[DFT-r2SCAN] Sr₃B₂N₄ [Cmmm]: bulk modulus B0 = 73 GPa
[r2SCAN+rVV10] Ti₃S₄ [P3̄m1]: ΔHf = -1.6 eV per atom
[DFT-r2SCAN] Mg9HgAl4Se16 [C2]: cell volume per atom = 26 A^3/atom
[DFT-r2SCAN] ZrPd16Au8Zn11Al12 [P-3m1], slab: large: DFT-r2SCAN adsorption energy of atomic hydrogen = -0.21 eV, DFT-r2SCAN adsorption energy of atomic nitrogen = -0.90 eV, r2SCAN-calculated ΔΔE_ads(H − N) = 0.70 eV
[DFT-r2SCAN] Nb₄SrNa₃O₁₂ (110) surface [Im3̄]: adsorption energy of intact H₂ (r²SCAN) = -0.18 eV
[r2SCAN+rVV10] La₃PbSb₄Se₄S₈ [P1]: theoretical band-gap energy = 0.0 eV
[DFT-r2SCAN] Sr₂CO₄ [Pnma]: self-trapping energy EST of a hole = 0.81 eV, single-particle level of the hole polaron measured from the VBM = 2.24 eV
[r2SCAN+rVV10] InZn₃LiS₅ [P1]: cell volume per atom = 20 A^3/atom
[DFT-r2SCAN] PtNi₃ScLa₃ [Pmm2]: ΔHf = -0.5 eV per atom
[DFT-HSE06] ordered SiSe₁.₅S₀.₅ [I2₁2₁2₁]: theoretical band-gap energy = 2.3 eV
[DFT-r2SCAN] Hf3Ti3BBi2 [P-62m]: modulus of rigidity = 75 GPa, modulus of elasticity in tension = 187 GPa
[DFT-r2SCAN] W9As [P4/nmm]: net magnetic moment μ = 0.0 μB/atom
[DFT-r2SCAN] Ag₂RbSe₂ [I4/mmm], slab: large: *HCOO adsorption energy ΔE from r2SCAN = -0.87 eV
[the study of doping limits (r2SCAN, against HSE06's band edges)] La₄Cu₂O₈SSe₂ [Ccce]: depth of the n-type pinning level below the bottom of the conduction band = 2.22 eV
[DFT-r2SCAN] Nb₂Hf₃Sb₃ [I4cm]: net magnetic moment μ = 0.0 μB/atom
[DFT-HSE06] GaGd₃O₆ [Cmc2₁]: theoretical band-gap energy = 5.3 eV
[DFT-r2SCAN] GdY17Ga6O36 [P1]: bulk modulus B0 = 150 GPa
[DFT-r2SCAN] MnZnN₂ [P1]: net magnetic moment μ = 0.0 μB/atom
[DFT-HSE06] ordered W₀.₅Mo₀.₅S₂ [Pc]: theoretical band-gap energy = 1.5 eV; vs experimental value: W0.5Mo0.5S2 (alloy, P63/mmc): band gap = 1.4 eV (photoluminescence at ambient conditions)
[DFT-HSE06] AlMgAgS₃ [C222₁]: theoretical minimum direct energy gap = 2.83 eV
[DFT-r2SCAN] InScO₃ (0001) surface [R3c]: surface energy σ = 1.6 J/m^2
[DFT-r2SCAN] Pd₁₇Ca₃Sr₄ [P4̄3m]: theoretical band-gap energy = 0.0 eV
[DFT-r2SCAN] In₃ZnPd₃Rh [R3̄m]: theoretical band-gap energy = 0.0 eV
[r2SCAN+rVV10] VAgTeO₅ [P2₁/c]: crystal density = 5.65 g/cc, E_hull (compound itself excluded from the hull) = 3 meV per atom, cohesive energy (E_coh) = 4.70 eV per atom